DFT results

HfTaPb5Te (P4/nmm) | r2SCAN+rVV10 | volume: 28 Å³/atom
SrSeO3 (Pnma) | r2SCAN | volume: 17 Å³/atom [experimental value: SrSeO3 (P21/m): volume 15.29 Å³/atom (295 K, diffraction)]
As2 Ba1 Pd2 (P4/mmm) | phonons alone in r2SCAN, at 300 K | mean free path of electrons at 300 K in r2SCAN: 9.3 nm
Ir2 Mg1 Si1 (Fm-3m) | r2SCAN | resistivity at 300 K of a square wire 8 nm wide in r2SCAN: 47.6 μΩ cm
Pt1 Se8 Tl7 (Fm-3m) | r2SCAN | magnetic moment: 0.0 μB/atom
CsK2Cu3As2 (R-3m) | HSE06 | theoretical band gap: 1.9 eV
Ba2Sr (Cmcm) | isotropic Eliashberg theory in PBEsol | superconducting temperature by isotropic Eliashberg theory: 0.0 K
Cd1 In2 Pd1 Pt2 (Cmmm) | r2SCAN+rVV10 | volume: 20 Å³/atom
TbZnAsO (P4/nmm) | r2SCAN | volume: 17 Å³/atom
lithium tetraiodoaluminate (LiAlI4) (I-4) | r2SCAN+rVV10 (remark: without LO-TO splitting) | highest zone-center phonon: 337 cm-1
Al2 Ca3 Ge2 (Immm) | r2SCAN | density: 3.05 g/cm³ | energy above competing phases: -12 meV/atom | cohesive energy: 3.64 eV/atom | states at Fermi level: 0.25 per eV per atom
ordered Ba0.5Sr0.5TiO3 (P6_3/mmc) | r2SCAN+rVV10 | density: 5.33 g/cm³ | energy above competing phases: 88 meV/atom | cohesive energy: 6.53 eV/atom